Cs2PtC2 (space group P-3m1) by SCAN => cell volume per atom 28.9 A^3/atom [experiment: volume 28.71 Å³/atom (diffraction)]
HfZrSi2O8 (space group I-4m2), at 10 GPa by DFT (PBEsol) => volume change -3.972 %